Crystal	Space group	Case	Functional	Remark	Computed band gap [eV]	experiment
rhombohedral ordered CdSn0.5Ge0.5S3	No. 146	in the Zn2SnGeS6 lattice	HSE12s	-	1.53	-
hexagonal Al3Hf3Pd2	No. 189	in the Hf3Pd2In3 lattice	HSE03	-	0.00	-
rhombohedral O6Pb2PtZn	No. 146	R3 site ordering, fraction of unlike pairs = 40%	Hartree-Fock	-	8.59	-
hexagonal MgSe6Zn5	No. 189	-	WC	doubtful: the gap is so narrow that the bands may be crossed or inverted	0.06	-
Y2InC	P63/mmc	-	HISS	-	0.00	-
trigonal BiPSb2Sc4	No. 164	-	DFT-HSE06	-	0.00	-
CH3F2NOS	P-1	-	r2SCAN+D3(BJ)	-	5.66	-
MgCdSe2	Amm2	+0.5% biaxial strain in the (100) plane	DFT-HSE06	-	2.33	-
monoclinic F2NbO8Ti2V	No. 8	-	DFT-HSE06	-	3.86	-
TaNbSe	P4mm	on the lattice of TaNbS	DFT (LDA)	-	0.00	-
monoclinic CuTe2Y	No. 12	-	SCAN	-	0.77	CuTe2Y (low-temperature trigonal, P-3m1): band gap = 0.6 eV (ceramic)
tetragonal Al2FeV	No. 139	-	PBEsol+DMFT	-	0.00	-
SbAl4PAs4	Imm2	at 4 GPa	DFT-HSE06	-	0.00	-
orthorhombic Au2HfK2Te4	No. 21	-	WC	-	0.54	-
kesterite copper zinc tin sulphide	-	external pressure of 4 GPa	DFT-HSE06	-	1.61	-
Hf2Ni3CuAl2	P3m1	-	DFT-HSE06	-	0.00	-
CoIn2	Fddd	+1.5% uniaxial strain along [001]	DFT-HSE06	-	0.00	-
BaSrMn4O8	P-31m	-	DFT-HSE06	-	0.00	-
tetragonal SrHfO3	I4/mcm	-	DFT-HSE06	-	5.65	SrHfO3 (cubic perovskite, Pm-3m): band gap = 6.1 eV
orthorhombic MoPd	No. 51	-	DFT-HSE06	-	0.00	-
monoclinic AlCu4Li	No. 12	-	DFT-r2SCAN	-	0.00	-
monoclinic AsCrS2	No. 12	-	HSE12s	-	0.00	-
monoclinic C10H6Ga2F4N4	No. 12	[001] axis strained uniaxially by +3%	HISS	-	5.39	-
monoclinic C10H8As3O6V	No. 5	-	HSE06+D3	doubtful: it relaxed to a cell whose proportions differ from the given one's by over 8%	2.90	-